Computed values

| Crystal | Symmetry | System | Method | Ionization energy [eV] | experimental value |
|---|---|---|---|---|---|
| AlSb | F-43m | (110) surface, 8.7 Å film | SCAN | 5.07 | ionisation energy 5.22 eV ((110) face) |
| Ga3AlP3As | Cm | (010) surface, 9.8 Å film | GGA-PBEsol | 5.29 | - |
| In2Al2BAs5 | Cm | (010) surface, 4.0 Å film | HSE06@PBE | 5.79 | - |
| Pb2SSe(1 0 0) | P4/nmm | 8.6 Å film | DFT-LDA | 4.69 | - |